We ran HSE06 hybrid DFT on a sheet of CdBr2 (cadmium dibromide) (in-plane uniaxial ε = +2%, ⊥ shortest lattice translation, other dimensions kept constant) and found that its computed smallest direct gap is 4.236 eV.

We ran rev-vdW-DF2 on W3S2Se2Te2 (P3m1) (at 0.5 GPa) and found that its computed smallest direct gap is 1.456 eV.

When As1 Ba2 Bi2 Ca2 P1 Zn2 (Cm, No. 8) is calculated with HSE06 hybrid DFT, the computed smallest direct gap is 0.828 eV.

We ran HSE06 hybrid DFT on Ge1 O1 Sr3 (Pnma, No. 62) (biaxial ε_∥ = +0.75%, (001) plane) and found that its computed smallest direct gap is 0.874 eV.

When double perovskite strontium aluminum tantalate (Fm-3m, No. 225) is calculated with r2SCAN0, the computed smallest direct gap is 6.243 eV and the median energy of the optical transitions is 12.42 eV.

When Cl2 Ge1 La2 (R-3m, No. 166) ((0001) plane strained biaxially by +2.4%, remaining dimensions unchanged) is calculated with rSCAN, the computed smallest direct gap is 0.891 eV.

When Cs1 K1 Se1 Te1 (P3m1, No. 156) (+2.4% [11-20] uniaxial strain, lateral dimensions fixed) is calculated with PBEsol0, the computed smallest direct gap is 2.381 eV.

When Al1 In1 Se3 (Cmc2_1, No. 36) (biaxial ε_∥ = +3%, (010) plane) is calculated with DFT-LDA, the computed smallest direct gap is 0.760 eV.

When Hg2 Pb3 S8 Zn3 (P3m1, No. 156) is calculated with HSE06 hybrid DFT, the computed smallest direct gap is 1.483 eV.

We ran HSE06 hybrid DFT on InGa2Al3As6 (P3m1) and found that its computed smallest direct gap is 1.400 eV and its hole mass (harmonic mean over directions) is 0.273 m_e.

When Na2CO3 (disodium carbonate) (P6_3/mmc, No. 194) is calculated with GLLB-SC, the computed smallest direct gap is 7.608 eV.

When GaS (3-layer polytype, R-3m) is measured, the band gap is 2.55 eV (film, room-temperature photoluminescence). When GaS (gallium monosulfide) (R-3m, No. 166) is calculated with B3PW91, the computed smallest direct gap is 2.969 eV.

We ran HSE06@PBE on ordered Cd0.5Mg0.5Se (P3m1, No. 156) (strained +1.2% in shear between [11-20] and [1-100]) and found that its computed smallest direct gap is 2.063 eV.

When CsCuZnSe2 (Cmme) is calculated with HSE06 hybrid DFT, the computed smallest direct gap is 3.215 eV and the hole mass (harmonic mean over directions) is 0.952 m_e.

When Br1 Cl1 F1 H3 Sn1 (Pnma, No. 62) is calculated with HISS, the computed smallest direct gap is 4.798 eV and the hole mass (harmonic mean over directions) is 2.889 m_e.

When Br1 I1 Rb1 (Cm, No. 8) (with the lattice vectors of CsIBr) is calculated with HSE06 hybrid DFT, the computed smallest direct gap is 2.134 eV.